formula & space group & system & theory & remark & result \\
\hline
CuRhO2 & P63/mmc & - & r²SCAN & - & net magnetic moment 0.0 μB per atom \\
H$_{3}$C–Si(O)(O)–CH$_{2}$–Si–OH dimer under +0.5% strain & - & - & VASP (PBE, half hole) & - & Si 2p shift of the left atom 2.98 eV; Si 2p shift of the right atom 1.22 eV \\
−2.2%-strained GaN with In in channel plane 2, separated from the TiC overlayer by 13 ML of AlN & - & - & our DFT code (LDA) & planes in order from the GaN & sheet density 18.1 10¹²/cm²; mean barrier height 2.47 eV; least buckling of a nitride plane 0.58 Å; depth of the electron gas 3.48 Å; subband splitting 1.07 eV \\
Sr$_{3}$SnSe$_{4}$ & I-43m & - & HSE06 & - & computed band gap 2.6 eV \\
ZnTe (dopant: P, doping density: 10^18.15/cm³, growth: 750 °C at anion share 0.42) & - & - & our DFT code (r²SCAN) & - & log10 of the holes per cm³ 18.05; acceptor level 0.0447 eV; supersaturation -0.729 eV \\
K$_{2}$CdP$_{2}$O$_{7}$ & P-42$_{1}$m & - & r²SCAN & - & density 3.17 g/cm³; energy above competing phases 19 meV/atom; cohesive energy 4.77 eV/atom \\
Tl2MgS2 & Ibam & (010) surface & r²SCAN+rVV10 & - & ionization potential 4.9 eV \\
LaIrSn$_{3}$ & P4/nmm & - & r²SCAN & - & density 8.92 g/cm³; energy above competing phases 138 meV/atom; cohesive energy 4.69 eV/atom; states at Fermi level 0.42 per eV per atom \\
NaLaSe$_{2}$ & R-3m & - & HSE06 & - & computed band gap 2.8 eV \\
Hf$_{4}$Ge$_{5}$Te$_{3}$ & C2/m & (0 0 1)-oriented surface & r²SCAN & on (001), nearest to Ge & barrier to splitting gaseous H2 in r2SCAN 1.06 eV; transition-state energy for splitting H2 in r2SCAN 1.06 eV; energy of H2's fragments side by side in r2SCAN 0.34 eV \\
LiZn$_{2}$GaO$_{4}$ & Pmn2$_{1}$ & - & a hybrid's calculation of manganese's light (HSE06 ΔSCF on r²SCAN+U's structure, scaled to measurement) & - & energy of Mn²⁺'s emission 2.34 eV \\
Zr$_{4}$As$_{3}$Te$_{2}$ & P-3m1 & - & GGA-PBEsol & - & volume 23 Å³ per atom \\